DFT results

With RPBE+D3, we obtain for a two-dimensional (2D) nanosheet of PbI2 (space group P6_3mc) (4-layer slab) a computed smallest valence-to-conduction band gap at the same k-point of 2.417 eV. Experiment gives bulk PbI2 (4-layer polytype, P63mc) a band gap of 2.54 eV (1.5 K).